Calculated properties

When WAl (P-1) is calculated with HSE, the computed bandgap is 0.00 eV.

When B5P4Sb (Imm2) is calculated with r²SCAN, the computed bandgap is 0.67 eV.

When CdSn2Te2Se (C2) is calculated with r²SCAN+SOC, the average DOS within approximately ±0.4 eV of the Fermi level is 0.148 states/eV per atom.

When CdSe2Te2Zn3 (Pm) is calculated with HSE, the cell length a is 7.384 Å, the unit cell dimension b is 4.266 Å, the c lattice constant is 7.411 Å, the calculated density is 5.450 g cm⁻³, the average distance from each atom to its closest neighbor is 2.538 Å and the lattice angle β of the conventional cell is 109.6 deg.

We ran GGA-PBEsol on BiTe2 (P-1) and found that its computed bandgap is 0.00 eV.

We ran GGA-PBEsol on ilmenite-type MgO3Ti (-4.5% uniaxial strain along [0001]) and found that its average volume per atom is 9.9 Å³/atom. Experiment gives unstrained MgO3Ti (R-3) a volume of 10.26 Å³/atom (diffraction).

When Sr3PbSe4 (P4/mmm) (+0.5% biaxial strain in the (001) plane) is calculated with LDA, the computed bandgap is 1.20 eV.

We ran BEEF-vdW on AgCu5 (P4/mmm) and found that its average DOS within approximately ±0.2 eV of the Fermi level is 0.308 states/eV per atom.

When Ag8Cr (I4/mmm) is calculated with GGA-PBEsol, the average volume per atom is 16.5 Å³/atom.

We ran r²SCAN on Br3GaRb (C2/m) and found that its cell length a is 12.83 Å, its unit cell dimension b is 7.520 Å, its c lattice constant is 8.464 Å, its calculated density is 3.537 g cm⁻³, its average distance from each atom to its closest neighbor is 2.626 Å and its lattice angle β of the conventional cell is 114.7 deg.

We ran HSE on MgPb4S3Se2 (I4mm) and found that its computed bandgap is 1.22 eV.

When BrFSn (C2/m) is calculated with vdW-DF, the minimum optical phonon frequency ω_min at the Γ point (imaginary modes negative) is 44.19 cm^-1.